First-principles data

Ba1 In1 Pt1 Sn2 (No. 44), +1.6% isotropic strain within the (001) plane by r2SCAN -> density of states within about 0.2 eV of the Fermi level 0.414 states/eV per atom, energy relative to the unstrained cell 3.938 meV/atom, mean in-plane stress, positive in tension 1.417 GPa
LaNiGa (P-6m2) by LDA -> density of states within about 0.2 eV of the Fermi level 0.813 states/eV per atom, mean Fermi velocity 4.043 10⁵ m/s
Al1 Ca1 Cu1 Y1 (No. 216), constrained to the CaYCuGa lattice by HSEsol -> density of states within about 0.2 eV of the Fermi level 0.466 states/eV per atom, mean Fermi velocity 5.835 10⁵ m/s
Ir1 La1 Sr2 Y1 (No. 123) by BLYP -> density of states within about 0.2 eV of the Fermi level 1.090 states/eV per atom
Mo3 Si2 (No. 127) by r2SCAN -> density of states within about 0.2 eV of the Fermi level 0.559 states/eV per atom
Ge1 S2 Si1 Y4 (No. 119) by r2SCAN (remark: doubtful: the average over energy may be far from the value at the Fermi level itself, and can even change the other way) -> density of states within about 0.2 eV of the Fermi level 0.156 states/eV per atom
Ge1 Sn1 (No. 216), under biaxial strain of -2.25% in the (110) plane, other dimensions fixed by LDA -> density of states within about 0.2 eV of the Fermi level 0.031 states/eV per atom, energy relative to the unstrained cell 12.91 meV/atom, mean in-plane stress, positive in tension -3.466 GPa
D03 Ta₃W (No. 225) by rSCAN -> density of states within about 0.2 eV of the Fermi level 1.028 states/eV per atom, mean Fermi velocity 6.293 10⁵ m/s
N4 Nb1 Ti1 Zr2 (No. 156) by r2SCAN -> density of states within about 0.2 eV of the Fermi level 0.401 states/eV per atom
Co2 Cu2 Ni1 Pt1 (No. 123), -1% isotropic strain within the (001) plane by r2SCAN -> density of states within about 0.2 eV of the Fermi level 0.701 states/eV per atom, spin polarisation near the Fermi level -49.67 %, largest spin moment on one atom 2.037 μB, energy relative to the unstrained cell 1.875 meV/atom, mean in-plane stress, positive in tension -2.554 GPa
antiperovskite Co₄N by r2SCAN+SOC -> density of states within about 0.2 eV of the Fermi level 0.994 states/eV per atom, largest spin moment on one atom 2.083 μB, largest orbital moment on one atom, in size 0.078 μB [lab value: Co4N (Pm-3m): ordered moment 1.48 μB (film, for Co, 300 K, XMCD)]
antiperovskite Sc₃InN (No. 221), -3% uniaxial strain parallel to [111] by LDA -> density of states within about 0.2 eV of the Fermi level 0.431 states/eV per atom, energy relative to the unstrained cell 10.84 meV/atom, uniaxial stress, positive in tension -6.916 GPa
Ir1 Pt3 Rh4 (No. 166), under 4.5 GPa by HSE03 -> density of states within about 0.2 eV of the Fermi level 1.230 states/eV per atom
YZn2Ga2 (I4/mmm), at 1.5 GPa by PBEsol -> density of states within about 0.2 eV of the Fermi level 0.243 states/eV per atom
Ca1 Ni2 Zn2 (No. 139) by HSE06 -> density of states within about 0.2 eV of the Fermi level 0.311 states/eV per atom
Fe1 Mo2 (No. 164), under 2.5 GPa by PBEsol+SOC -> density of states within about 0.2 eV of the Fermi level 0.859 states/eV per atom, largest spin moment on one atom 2.003 μB, largest orbital moment on one atom, in size 0.065 μB
Ge1 Pb1 Si4 (No. 156) by r2SCAN -> density of states within about 0.2 eV of the Fermi level 0.073 states/eV per atom
Ag2 La1 Si2 (No. 139) by HISS -> density of states within about 0.2 eV of the Fermi level 0.191 states/eV per atom
SrPdSb (P-6m2), +2% uniaxial strain along [1-100] by PBEsol -> density of states within about 0.2 eV of the Fermi level 0.514 states/eV per atom, mean Fermi velocity 5.790 10⁵ m/s, energy relative to the unstrained cell 3.025 meV/atom, uniaxial stress, positive in tension 1.785 GPa
ScWO4 (Cmmm) by PBEsol+U -> density of states within about 0.2 eV of the Fermi level 0.350 states/eV per atom
Sc4HfCu (P4/mmm), on the lattice of Sc4HfAg by HSE06 -> density of states within about 0.2 eV of the Fermi level 0.738 states/eV per atom
Al1 Pt2 Ti1 (No. 225), constrained to the TiCu₂Al lattice by HSE06 -> density of states within about 0.2 eV of the Fermi level 0.562 states/eV per atom, mean Fermi velocity 5.413 10⁵ m/s
SrMgCu2Zn2 (P-3m1) by r2SCAN -> density of states within about 0.2 eV of the Fermi level 0.444 states/eV per atom, Drude plasma energy (mean over directions) 5.970 eV, Drude plasma energy (in the basal plane) 6.880 eV, Drude plasma energy (along c) 3.502 eV, resistivity times mean free path, ρλ (mean over directions) 12.03 10⁻¹⁶ Ω m², resistivity times mean free path, ρλ (in the basal plane) 9.401 10⁻¹⁶ Ω m²
TiMo3 (P4/nmm) by LDA (remark: doubtful) -> density of states within about 0.2 eV of the Fermi level 0.623 states/eV per atom
Mo1 Se3 (No. 182) by HSE06 (remark: doubtful: the cell's symmetry or starting geometry may have kept it from a lower structure) -> density of states within about 0.2 eV of the Fermi level 0.451 states/eV per atom
Cd2 Sc1 (No. 191) by WC+SOC -> density of states within about 0.2 eV of the Fermi level 0.744 states/eV per atom, mean Fermi velocity 4.818 10⁵ m/s
YAu2Ge2 (I4/mmm), at 6 GPa by r2SCAN+SOC -> density of states within about 0.2 eV of the Fermi level 0.227 states/eV per atom
Cu1 P3 Pb2 (No. 44) by PBEsol -> density of states within about 0.2 eV of the Fermi level 0.176 states/eV per atom, shear modulus (Hill average) 25.70 GPa, Young's modulus (Hill average) 67.97 GPa, Poisson's ratio (Hill average) 0.322, longitudinal speed of sound in a polycrystal 3.867 km/s, transverse speed of sound in a polycrystal 1.980 km/s
Nb1 Pd1 W1 Zr1 (No. 71), +2% uniaxial deformation along [010], cell otherwise fixed by optB88-vdW -> density of states within about 0.2 eV of the Fermi level 0.837 states/eV per atom
Li1 Ru3 Si2 (No. 123) by PBEsol -> density of states within about 0.2 eV of the Fermi level 0.702 states/eV per atom, shear modulus (Hill average) 92.94 GPa, Young's modulus (Hill average) 236.7 GPa, elastic constant C11 351.9 GPa, elastic constant C12 155.0 GPa, elastic constant C13 97.87 GPa
Co2NiAl3 (P4/mmm) by PBEsol+SOC -> density of states within about 0.2 eV of the Fermi level 0.600 states/eV per atom
Cu5 W1 (No. 155) by r2SCAN (remark: doubtful: the cells may be in different spin or electronic states, so their differences needn't come from the stated change) -> density of states within about 0.2 eV of the Fermi level 0.500 states/eV per atom, Drude plasma energy (mean over directions) 2.318 eV, Drude plasma energy (in the basal plane) 2.270 eV, Drude plasma energy (along c) 2.410 eV, resistivity times mean free path, ρλ (mean over directions) 27.95 10⁻¹⁶ Ω m², resistivity times mean free path, ρλ (in the basal plane) 30.16 10⁻¹⁶ Ω m²